First-principles data

LaAu<sub>5</sub> (F-43m)
functional: HSE06 hybrid DFT
volume: 20.4 A^3/atom

HfTi<sub>3</sub> (P4/mmm)
functional: r2SCAN meta-GGA
volume: 18.6 A^3/atom

Ag<sub>5</sub>Sn (C2), biaxially strained by -3% in the (100) plane
functional: HSE06 hybrid DFT
volume: 18.1 A^3/atom

LaNbO<sub>4</sub> (I4<sub>1</sub>/a), biaxially strained by +0.8% in the (001) plane
functional: HISS
volume: 14.1 A^3/atom
expt.: unstrained LaNbO4 (C2/c): volume 13.95 Å³/atom (diffraction)

Ge5Si2C (P3m1), -0.75% uniaxial strain along [11-20]
functional: SevenNet-0 (machine-learned potential)
volume: 19.4 A^3/atom

Co<sub>2</sub>AlSi (P4/mmm)
functional: DFT (PBEsol)
volume: 10.8 A^3/atom

Cd<sub>2</sub>Mg<sub>2</sub>S<sub>3</sub>Se (Pmm2), 1 GPa
functional: DFT (PBEsol)
volume: 24.0 A^3/atom

MgLaZn2In (F222)
functional: rMS-RPBEl
volume: 22.7 A^3/atom